DFT results

Within rev-vdW-DF2, FeNbTe4 (Pm) (under biaxial strain of -3% in the (001) plane) is found to have a volume of 23.8 Å³ per atom.
Within PBEsol, BaCaYTaO6 (F-43m) (remark: doubtful: it includes the strain energy of another functional's geometry) is found to have an energy of formation of -3.13 eV per atom.
Within PET-OMat-S (machine-learned potential), HTaO3 (R-3c) is found to have a highest zone-centre vibration of the computed cell of 1261 cm⁻¹.
Within PET-MAD-S 1.6 (machine-learned potential), HfZrNbN3 (P3m1) is found to have an energy of formation of -1.68 eV per atom.
Within GW (G0W0@PBEsol), wurtzite magnesium telluride (P6_3mc) (+2.4% axial strain in the [0001] direction) is found to have a calculated band gap of 3.38 eV. As measured, unstrained MgTe (β, wurtzite, P63mc) has a band gap of 3.49 eV (direct).
InGaAl2N4 (Cm) (+2.4% axial strain in the [010] direction) was studied in HSE06@PBE, where its calculated smallest direct gap equals 3.045 eV.
CoPdNi2 (Pmm2) (under biaxial strain of +2.4% in the (010) plane) was studied in PBE, where its net moment equals 0.88 μB per atom.
Within PBEsol, SrCaCo2O5 (Pmmm) is found to have a density of states within about 0.2 eV of the Fermi level of 0.621 states/eV per atom, a spin polarisation near the Fermi level of -86.67 % and a largest spin moment on one atom of 2.032 μB.
Within LDA, LaSbTe3 (P21/m) is found to have an energy of formation of -0.73 eV per atom.
Within EAM (force field), gamma-CuTi-type TiAg (at 6 GPa) is found to have a volume of 16.8 Å³ per atom. Experimentally, TiAg (P4/mmm) at ambient pressure has a volume of 17.17 Å³/atom (diffraction).
rock-salt LaSb (Fm-3m) was studied in PET-OMat-S (machine-learned potential), where its shear modulus (Hill average) equals 26.27 GPa, its Young's modulus (Hill average) equals 66.96 GPa, its elastic constant C11 equals 120.3 GPa, its elastic constant C12 equals 14.11 GPa and its elastic constant C44 equals 15.70 GPa.
Ni2P (Fm-3m) was studied in PBEsol, where its volume equals 11.6 Å³ per atom. Experimentally, Ni2P (P-62m) has a volume of 11.17 Å³/atom (diffraction).